CrAs (Fm-3m)
functional: r2SCAN+rVV10
formation energy from the elements: -0.29 eV atom⁻¹

nickel(II) carbonate (NiCO₃) (P6₃22)
functional: DFT-HSE06
atomic volume: 9.3 Å³/atom
measured: NiCO3 (R-3c): volume = 8.98 Å³/atom (diffraction)

scandium nickel hydride ScNi₃H (P6₃/mmc), (10-10) surface plane, spin polarization neglected
functional: DFT-r2SCAN
E_surf: 1.87 J m⁻²

NiRh2O4 (Imma)
functional: r2SCAN+U
bulk modulus B: 192 GPa

beta-CoGa, double counting: fixed, bands: pbesol, kelvin: 600
functional: PBEsol+DMFT at 600 K with a fixed double counting, paramagnetic
paramagnetic DMFT band gap: 0.0 eV
mass enhancement m*/m from DFT+DMFT: 1.54
DMFT electronic specific heat coefficient per formula unit: 3.9 mJ/(mol K²)
largest long-lived local moment along one axis in paramagnetic DMFT: 0.22 Bohr magnetons
largest single-axis instantaneous local moment from dynamical mean-field theory: 1.38 Bohr magnetons

manganese indium silicide MnInSi (P2₁)
functional: DFT-r2SCAN
maximum local magnetic moment: 3.05 Bohr magnetons
magnetization: 0.00 T
modulus of the electron spin polarization P(EF): 0.00 %
E(lowest non-FM order) − E(FM): -50 meV per magnetic atom

EuTa2S6 (P21/c)
functional: DFT-r2SCAN
remark: the magnetic order is undecided
magnetic moment: 0.00 Bohr magnetons per atom

LuMgCo₂ intermetallic (Pmma)
functional: DFT-r2SCAN
atomic volume: 17.6 Å³/atom

Ge₂N₅TiZr (P3m1)
functional: DFT-r2SCAN
atomic volume: 11.7 Å³/atom

manganese platinum telluride Mn₂PtTe (I4/mmm), (001) surface plane
functional: r2SCAN+rVV10
E_surf: 0.20 J m⁻²

manganese titanium nitride MnTiN₂ (P2/c)
functional: SCAN
ρ: 5.44 g cm⁻³
total DOS at the Fermi energy: 0.05 per eV per atom

BiRh₂Si₃ (R-3m)
functional: DFT-r2SCAN
magnetic moment: 0.00 Bohr magnetons per atom